DFT results

* PtS in P42/mmc: PBEsol bulk modulus 150 GPa
* epsilon-ZrH2 in I4/mmm: PBEsol near-Fermi-level density of states (DOS, window half-width ≈ 0.2 eV) 0.193 states/eV per atom, G_H 36.99 GPa, E_Hill 102.1 GPa, stiffness matrix element C11 246.2 GPa, stiffness matrix element C12 96.25 GPa, stiffness matrix element C13 113.0 GPa
* hcp magnesium metal in P63/mmc, +1.5% equibiaxial strain in (0001): EAM (force field) mean atomic volume 24 Å³ per atom [expt.: unstrained Mg (P63/mmc): volume 23.24 Å³/atom (diffraction)]
* rock-salt zirconium monocarbide in Fm-3m, -1.5% equibiaxial strain in (001): r2SCAN ρ_0λ along c 31.23 10⁻¹⁶ Ω m², energy relative to the unstrained structure 10.26 meV per atom, average in-plane normal stress (+ tensile, − compressive) -8.698 GPa
* NaO3Br in R3m: PBEsol reciprocal of the direction-averaged inverse hole effective mass 0.921 mₑ
* strontium monosilicide (SrSi) in Cmcm, at the lattice parameters of CaSi: PBE near-Fermi-level density of states (DOS, window half-width ≈ 0.2 eV) 0.348 states/eV per atom, Fermi velocity averaged over the Fermi surface 3.656 10⁵ m/s
* antifluorite lithia: PBE mean atomic volume 8 Å³ per atom [expt.: volume 8.22 Å³/atom (diffraction)]
* ordered Cd0.5Zn0.5Se in P-4m2: r2SCAN ΔE_f -0.8 eV/atom